Compound & Space group & System & measured & Theory & Remark & Result \\
\hline
double perovskite Sr2AlTaO6 & - & Sn-for-Ta substitution (Sn_Ta), 1 in 4 & - & WC & doubtful & net spin moment of the cell 0.293 μB; largest spin moment on one atom 0.022 μB \\
CoPt2O6 & - & (10-10)-oriented film, about 13 Å thick (on the ordered crystal's own axes), with Se for the outermost O & - & HSE03 & - & largest spin moment on one atom 3.111 μB \\
rhombohedral Au3Cu(11-20) surface & No. 166 & 5.7 Å film & - & LDA & doubtful: it includes the strain energy of another functional's geometry & surface energy 1.86 J/m² \\
monoclinic PdSnTe4 & No. 14 & - & - & PET-MAD-S 1.6 (machine-learned potential) & - & volume 30.1 Å³ per atom \\
tetragonal Pd14AuBi & No. 123 & neutral Au-on-Pd antisite defect (Au_Pd) (site 4 of 5), 32-atom cell, from the pure elements & - & r²SCAN+SOC & doubtful: it includes the strain energy of another functional's geometry & formation energy -0.30 eV \\
tetragonal CdSn4Te5(110) surface & No. 79 & 13.9 Å film & - & HSE06 & doubtful & electron affinity 4.10 eV \\
tetragonal La2Rh4AlGe3 & No. 115 & neutral Al monovacancy (V_Al), 40-atom cell, from the pure elements & - & MACE-MPA-0 (machine-learned potential) & - & formation energy 1.72 eV \\
monoclinic Ba2In2O5 & No. 15 & neutral Ba monovacancy (V_Ba) (site 2 of 2), 36-atom cell & - & r²SCAN & doubtful: the moment doesn't fit the electron count, so bands are partly filled on this k-mesh & net spin moment of the cell 1.875 μB; largest spin moment on one atom 0.846 μB \\
orthorhombic MgY2O4 & No. 74 & neutral Mg monovacancy (V_Mg), 28-atom cell & - & PBEsol & - & net spin moment of the cell 2 μB; largest spin moment on one atom 0.423 μB \\
monoclinic Hf3Zr2N5 & No. 8 & - & - & HSE06 & - & density of states within about 0.4 eV of the Fermi level 0.266 states/eV per atom \\
tetragonal LaCu2GaSn(100) surface & No. 129 & 8.7 Å film & - & PBEsol & doubtful: the cells may differ in a second way, such as a distortion that only some of them made, so their differences needn't come from the stated change & work function 4.05 eV \\
delta-Pd2Al3 & - & Co-for-Pd substitution (Co_Pd), 1 in 18 & - & PET-OMat-S (machine-learned potential) & - & substitution energy 0.81 eV \\
Sr2Sn3O8 & C2/m & (110) surface, 11.1 Å film & - & HISS & - & calculated band gap 4.45 eV \\
MgScPt & Pnma & neutral Pt vacancy, 24-atom cell, from the pure elements & - & PET-OMAD-S (machine-learned potential) & - & formation energy 2.91 eV \\
tetragonal MgSc2Ge2 & No. 127 & - & - & r²SCAN+D3(BJ)-ATM & - & density of states within about 0.2 eV of the Fermi level 0.277 states/eV per atom \\
V2GaC & P63/mmc & (10-10) surface, 12.6 Å film & - & PBEsol & - & surface energy 3.24 J/m² \\
trigonal La9Al3O2 & No. 164 & F-for-O substitution (F_O), 1 in 4 & - & r²SCAN & - & density of states within about 0.4 eV of the Fermi level 0.889 states/eV per atom \\
Mg2NiGa3 & Cmcm & (010) surface, 4.2 Å film & - & PBEsol & doubtful & density of states within about 0.2 eV of the Fermi level 0.561 states/eV per atom \\
cubic MoCr4Ir & No. 216 & neutral Mo-on-Ir antisite defect (Mo_Ir), 24-atom cell, from the pure elements & - & PET-OMat-S (machine-learned potential) & - & formation energy 0.39 eV \\
Sn3Ge3Si2 & Pm & Sb substituting for Sn (next to 3 Ge and 1 Sn), 1 in 12 & - & PBEsol & - & substitution energy 0.45 eV \\
monoclinic CaLaAgTe3(110) surface & No. 11 & 7.7 Å film & - & HLE16 & - & calculated smallest direct gap 0.427 eV \\
monoclinic NbCr2S6 & No. 12 & - & - & rev-vdW-DF2 & - & volume 17.7 Å³ per atom \\
monoclinic Hg2SeS & No. 11 & - & - & r²SCAN+D3(BJ) & - & volume 26.1 Å³ per atom \\
tetragonal InSb(001) surface & No. 136 & 11.6 Å film & InSb (zincblende, F-43m): electron affinity 4.59 eV (298 K) & r²SCAN & - & electron affinity 4.23 eV \\
InAl5As6 & C2 & Ga substituting for In, 1 in 4 & - & HSE06 & - & calculated widest gap near the Fermi level 2.107 eV; calculated gap between filled and empty levels 2.107 eV \\
rhombohedral TiTa2NbMo4(11-20) surface & No. 166 & 11.3 Å film & - & HSE12 & - & work function 4.75 eV \\
tetragonal BaYCo4P4(101) surface & No. 123 & 3.5 Å film & - & PBEsol+SOC & - & density of states within about 0.2 eV of the Fermi level 0.871 states/eV per atom; largest spin moment on one atom 0.597 μB; largest orbital moment on one atom, in size 0.057 μB \\
VNiSi & Pnma & - & - & r²SCAN & - & volume 12.0 Å³ per atom \\
stannite Cu2CdSnS4 & No. 121 & - & band gap 1.38 eV (tetragonal) & TASK & - & calculated widest gap near the Fermi level 0.898 eV; calculated gap between filled and empty levels 0.665 eV \\
monoclinic MgZn3SSe3(010) surface & No. 8 & 8.0 Å film & - & r²SCAN & - & calculated band gap 2.92 eV \\
coesite (SiO2) & C2/c & - & formation enthalpy -907.7 kJ/mol (298.15 K, lead borate solution calorimetry against quartz) & optPBE-vdW & - & formation energy -2.93 eV per atom \\
tetragonal ZrTiO4(100) surface & No. 113 & 7.1 Å film & bulk ZrTiO4 (alloy, Pbcn): band gap 3.65 eV (diffuse reflectance at room temperature) & GW (G0W0 from r²SCAN) & - & calculated band gap 5.16 eV \\